DFT results

r²SCAN gives the (0001) face of AsCuGeSe (R3m, #160) (slab: large) an adsorption energy of COOH calculated with the r²SCAN functional of -0.20 eV, an adsorption energy of HCOO calculated with the r²SCAN functional of -1.07 eV and a r²SCAN relative adsorption energy ΔΔE_ads(COOH − HCOO) of 0.87 eV.
r²SCAN gives the (11-22) face of NSb3Zr5 (P63/mcm, #193) a specific surface energy of 1.1 J/m2.
r²SCAN gives the Zr-Al compound Zr5Al3 (I4/mcm, #140) a crystal density of 5.38 g/cm^3, an energy relative to competing phases of 23 meV atom⁻¹, an atomisation energy per atom of 5.33 eV/atom and a density of states at the Fermi energy of 0.64 per eV per atom. Experiment gives Zr5Al3 (phase not stated) a density of 5.392 g/cm³ (X-ray density).
r2SCAN+rVV10 predicts that Cl3GeLa3 (I4132, #214) has a shear modulus of 18 GPa and an elastic modulus (E) of 47 GPa.
rev-vdW-DF2 gives Ge3Se2Te (P3m1, #156) a crystal density of 5.69 g/cm^3 and an energy relative to competing phases of 8 meV atom⁻¹.
r2SCAN+U gives Ba2V3O9 (barium vanadium oxide) (Cc, #9) a ΔG_OH* of -0.01 eV, a η_OER of 1.40 V and a ΔG(OH* → O*) of 0.65 eV.
r²SCAN predicts that the (101) face of Pd5Au2Sb (palladium gold antimonide) (I4/mmm, #139) has a specific surface energy of 1.4 J/m2.
r²SCAN predicts that CaHf27Zr26N54 (P-1) has a magnetic moment of 0.0 μ_B/atom.
r2SCAN+rVV10 predicts that GeO8Zr3 (I-42m, #121) has an elongation of the equilibrium crystal habit of 1, a Wulff shape flatness of 1.105, a Wulff area ratio A_{hkl}/A_total for the dominant form of 33 %, a Wulff-averaged surface energy of 1.78 J/m2, an E_form (5 nm NP) of -3.186 eV/atom and a Wadell sphericity of the Wulff polyhedron of 0.96.
r²SCAN predicts that the La-Mg-Bi compound La2MgBi2 (I4/mmm, #139) has a bulk elastic modulus of 49 GPa.
r²SCAN gives manganese monogermanide (P4/mmm, #123) a highest magnetic moment on any atom of 3.80 Bohr magnetons, a J_s of 0.00 T, an absolute value of the spin polarization at E_F of 0.00 % and a ferromagnetic stabilization energy relative to the lowest competing magnetic order of -147 meV per magnetic atom. Experiment gives MnGe (B20, P213) an ordered moment of 1.81 μB (for Mn, neutron powder diffraction). Experiment gives MnGe (cubic B20 (FeSi type), P213) a saturation moment per atom of 1 μB (ceramic, high-field magnetisation).
r²SCAN gives GdCoSi2 (gadolinium cobalt silicide) (Cmcm, #63) a calculated E_gap of 0.0 eV.
HSE gives YBiO3 (yttrium bismuth oxide) (R3c, #161) a static ε_r of 15.
r²SCAN predicts that Ba7Mo4O19 (barium molybdenum oxide) (C2/m, #12) has a V/N of 15 Å³/atom.
r²SCAN predicts that moganite (SiO2) (C2/c) has an E_form of -3.0 eV/atom. In the lab, SiO2 (amorphous, glass) shows a formation enthalpy of -903.49 kJ/mol.
r²SCAN predicts that the La-Ni-Ir compound La3NiIr2 (Pnma, #62) has a magnetic moment of 0.0 μ_B/atom.
r2SCAN+rVV10 predicts that ordered Hf0.5Zr4.5In (P4/mmm, #123) has a crystal density of 7.59 g/cm^3, an energy relative to competing phases of 32 meV atom⁻¹, an atomisation energy per atom of 5.67 eV/atom and a density of states at the Fermi energy of 0.86 per eV per atom.
r²SCAN gives Ti4MoC5 (P63/mmc) (temperature: 300, doping: 20) a calculated CBM − VBM energy difference with spin-orbit interaction (negative for overlap) of -0.66 eV.
r2SCAN+rVV10 gives Lu3Pd4 (R-3) a bulk elastic modulus of 117 GPa.
r²SCAN predicts that La2Pt3Si (lanthanum platinum silicide) (R-3m, #166) has a shear modulus of 53 GPa and an elastic modulus (E) of 141 GPa.
r²SCAN gives Ti3W2MoB4 (titanium tungsten molybdenum boride) (Amm2, #38) a V/N of 11 Å³/atom.
r²SCAN gives the (102) face of Ba2MgF6 (barium magnesium fluoride) (I4/mmm, #139) (remark: perhaps lowered by a distortion) a specific surface energy of 0.6 J/m2.
r²SCAN gives the Os-Al compound OsAl (Pm-3m, #221) a V/N of 13 Å³/atom.
the study of a defect (r2SCAN, against HSE06's band edges, with one trapped carrier's self-interaction removed) gives Y on Ti's site in LiNbO3-type ZnTiO3 (R3c) a defect formation enthalpy at mid-gap E_F under the growth conditions most favourable to the defect of 1.07 eV.